First-principles data

Within PBE, TaW3Si8 [C2/m] (+1% uniaxial strain along [100]) is found to have a DOS within ~0.4 eV of EF of 0.216 states/eV per atom, a strain energy of 1.887 meV atom⁻¹ and a σ_uniaxial (tensile > 0) of 4.328 GPa.
BaLaGaO4 [I4mm] (+1.5% [001] uniaxial strain) was studied in r2SCAN, where its computed minimum direct band gap equals 3.646 eV.
Within PBE, LiRuP [P-62m] is found to have a ΔEf of -0.63 eV/atom.
beta-brass (ZnCu) was studied in PBEsol, where its DOS within ~0.2 eV of EF equals 0.244 states/eV per atom, its average Fermi velocity equals 12.94 10⁵ m/s, its shear modulus (VRH average) equals 38.93 GPa, its VRH Young's modulus equals 106.6 GPa, its c11 equals 145.7 GPa and its c12 equals 131.3 GPa. Experimentally, it has a shear modulus of 36.9 GPa (298 K, Hill average of single-crystal elastic constants, ultrasonic), a C11 of 129.1 GPa (bcc, single crystal, ordered) and a C12 of 109.7 GPa (298 K, adiabatic). Experimentally, ZnCu (bcc) has a Young's modulus of 98.067 GPa (polycrystal).
Within HSE06, ordered PbSe0.5Te0.5 [R-3m] is found to have a computed E_gap of 0.82 eV. Experimentally, PbSe0.5Te0.5 (alloy, Fm-3m) has a band gap of 0.3 eV (300 K, optical gap).
IrPtSi2 [P2_1/m] (biaxially strained by +1.5% in the (001) plane, cell otherwise fixed) was studied in PET-OMAD-S (machine-learned potential), where its strain energy equals 9.234 meV atom⁻¹ and its mean in-plane stress σ∥ (positive = tensile) equals 6.494 GPa.
A sheet of BiCl3 was studied in PBE, where its mean nearest-neighbour (NN) spacing equals 2.751 angstrom, its distance between the outermost atomic planes equals 3.136 angstrom, its unit-cell parameter a equals 7.106 angstrom and its average distance from the Cl site to its 2 nearest neighbors equals 2.751 angstrom.
TiPtIr2Si4 [Pm] was studied in PBEsol, where its DOS within ~0.2 eV of EF equals 0.429 states/eV per atom.